orthorhombic TaRuO<sub>4</sub> (#47) | GGA-PBEsol | DOS near E<sub>F</sub> (about ±0.4 eV): 0.587 states/eV per atom
rhombohedral CoNi (#166) | BLYP | DOS near E<sub>F</sub> (about ±0.4 eV): 1.158 states/eV per atom | spin polarisation near the Fermi level: -67.14 % | maximum site-projected spin moment: 1.576 Bohr magnetons; vs experiment: CoNi (alloy, Fm-3m): ordered moment = 1.8 μB (for Co, neutron diffuse scattering)
TaCr2 (P63/mmc) | GGA-PBEsol | DOS near E<sub>F</sub> (about ±0.4 eV): 0.950 states/eV per atom
orthorhombic MnB<sub>4</sub> (#58), spins antiparallel between neighbouring (110) planes | GGA-PBE | DOS near E<sub>F</sub> (about ±0.4 eV): 0.198 states/eV per atom | maximum site-projected spin moment: 0.644 Bohr magnetons | energy referenced to the solution from a ferromagnetic initial guess: -5.88 meV per Mn atom
orthorhombic ordered Zr<sub>0.125</sub>Hf<sub>0.875</sub>Si (#47) | GGA-PBE | DOS near E<sub>F</sub> (about ±0.4 eV): 0.515 states/eV per atom
trigonal ordered VSe<sub>1.5</sub>Te<sub>0.5</sub> (#156), keeping the Ta<sub>2</sub>Se<sub>3</sub>Te lattice | GGA-PBE | DOS near E<sub>F</sub> (about ±0.4 eV): 0.608 states/eV per atom | spin polarisation near the Fermi level: 17.34 % | maximum site-projected spin moment: 1.086 Bohr magnetons
monoclinic Co<sub>7</sub>AuIn<sub>4</sub> (#10) | GGA-PBEsol | DOS near E<sub>F</sub> (about ±0.4 eV): 1.172 states/eV per atom | spin polarisation near the Fermi level: -56.45 % | maximum site-projected spin moment: 1.916 Bohr magnetons
NbO2 (Pbca) | GGA-PBEsol | DOS near E<sub>F</sub> (about ±0.4 eV): 0.544 states/eV per atom
Ti8N5 (P-4m2) | revTPSS | DOS near E<sub>F</sub> (about ±0.4 eV): 0.562 states/eV per atom
monoclinic Ti<sub>7</sub>TaSiC<sub>3</sub> (#8) | r²SCAN | DOS near E<sub>F</sub> (about ±0.4 eV): 0.633 states/eV per atom
monoclinic Ge<sub>11</sub>C (#8) | GGA-PBEsol | DOS near E<sub>F</sub> (about ±0.4 eV): 0.108 states/eV per atom
cubic PdSe<sub>2</sub> (#205), (111) plane strained biaxially by -1.5%, remaining dimensions unchanged | GGA-PBEsol | DOS near E<sub>F</sub> (about ±0.4 eV): 0.555 states/eV per atom
orthorhombic RuCoNi<sub>2</sub>Si<sub>8</sub> (#65), ε<sub>biax</sub> = +2.25% in the (001) plane | r²SCAN | DOS near E<sub>F</sub> (about ±0.4 eV): 0.246 states/eV per atom | strain-induced change in total energy: 11.60 meV per atom | direction-averaged in-plane stress σ<sub>ip</sub> (positive for tension): 5.818 GPa
Ta2N2PCl (Pc) | GGA-PBE | DOS near E<sub>F</sub> (about ±0.4 eV): 0.275 states/eV per atom
hexagonal ordered Ta<sub>0.5</sub>Nb<sub>0.5</sub>N (#174) | TPSS | DOS near E<sub>F</sub> (about ±0.4 eV): 0.129 states/eV per atom
tetragonal MnFeCo<sub>2</sub>Pt<sub>2</sub>Ni<sub>2</sub> (#123) | GGA-PBE | DOS near E<sub>F</sub> (about ±0.4 eV): 0.952 states/eV per atom | spin polarisation near the Fermi level: -22.15 % | maximum site-projected spin moment: 3.232 Bohr magnetons
orthorhombic NbMoReWS<sub>8</sub> (#25) | r²SCAN+rVV10 | DOS near E<sub>F</sub> (about ±0.4 eV): 0.333 states/eV per atom
orthorhombic Fe<sub>3</sub>MnPt<sub>3</sub>Ni<sub>5</sub> (#47) | WC | DOS near E<sub>F</sub> (about ±0.4 eV): 0.942 states/eV per atom | spin polarisation near the Fermi level: -43.61 % | maximum site-projected spin moment: 3.310 Bohr magnetons
alpha-Co<sub>2</sub>Si, NM calculation | LDA | DOS near E<sub>F</sub> (about ±0.4 eV): 1.062 states/eV per atom
tetragonal CoFe<sub>2</sub>Pt (#123), keeping the RuFe<sub>2</sub>Pt lattice | AM05 | DOS near E<sub>F</sub> (about ±0.4 eV): 1.164 states/eV per atom | maximum site-projected spin moment: 2.823 Bohr magnetons
tetragonal K<sub>3</sub>Re<sub>2</sub>OBr<sub>10</sub> (#139), under uniaxial strain of -2% in the [001] direction | GGA-PBE (remark: doubtful: the average over energy may be far from the value at the Fermi level itself, and can even change the other way) | DOS near E<sub>F</sub> (about ±0.4 eV): 0.332 states/eV per atom | spin polarisation near the Fermi level: -39.39 %
klockmannite CuSe, initial structure: P63/mmc | PBE+D3 | DOS near E<sub>F</sub> (about ±0.4 eV): 0.370 states/eV per atom
orthorhombic NbSn<sub>3</sub>Se<sub>8</sub> (#65), 1 GPa | GGA-PBEsol (remark: doubtful: the cells may differ in a second way, such as a distortion that only some of them made, so their differences needn't come from the stated change) | DOS near E<sub>F</sub> (about ±0.4 eV): 0.522 states/eV per atom
orthorhombic Nb<sub>3</sub>Ru<sub>6</sub>Co<sub>2</sub>Ni (#25), 12 GPa | r²SCAN | DOS near E<sub>F</sub> (about ±0.4 eV): 0.893 states/eV per atom
monoclinic ordered NiGe<sub>0.25</sub>Si<sub>0.75</sub> (#4), ε<sub>biax</sub> = -1.5% in the (001) plane | SCAN | DOS near E<sub>F</sub> (about ±0.4 eV): 0.259 states/eV per atom
monoclinic Ti<sub>7</sub>NiSi<sub>8</sub> (#6), ε<sub>biax</sub> = +1.2% in the (001) plane | LDA | DOS near E<sub>F</sub> (about ±0.4 eV): 0.621 states/eV per atom
monoclinic WTi<sub>3</sub>O<sub>8</sub> (#12), ε<sub>biax</sub> = -1% in the (001) plane | LDA | DOS near E<sub>F</sub> (about ±0.4 eV): 0.490 states/eV per atom | maximum site-projected spin moment: 0.000 Bohr magnetons
LaRu4P12 (Im-3), -2.4% biaxial strain in the (111) plane, other dimensions held | GGA-PBEsol | DOS near E<sub>F</sub> (about ±0.4 eV): 0.178 states/eV per atom | strain-induced change in total energy: 25.35 meV per atom | direction-averaged in-plane stress σ<sub>ip</sub> (positive for tension): -11.58 GPa
orthorhombic ordered Ge<sub>0.5</sub>Sn<sub>0.5</sub>Se<sub>2</sub> (#74), keeping the TiSnSe<sub>4</sub> lattice | GGA-PBE | DOS near E<sub>F</sub> (about ±0.4 eV): 0.289 states/eV per atom
HfCo5NiGe6 (Cmm2), at 10 GPa | vdW-DF-cx | DOS near E<sub>F</sub> (about ±0.4 eV): 0.683 states/eV per atom | maximum site-projected spin moment: 0.004 Bohr magnetons
monoclinic CuC<sub>5</sub>As<sub>3</sub>H<sub>4</sub>S (#4), 4 GPa | r²SCAN+rVV10 | DOS near E<sub>F</sub> (about ±0.4 eV): 0.140 states/eV per atom
Ruddlesden–Popper Sr<sub>3</sub>Ru<sub>2</sub>O<sub>7</sub> (#139) | rev-vdW-DF2 | DOS near E<sub>F</sub> (about ±0.4 eV): 0.441 states/eV per atom | spin polarisation near the Fermi level: -21.55 % | maximum site-projected spin moment: 1.318 Bohr magnetons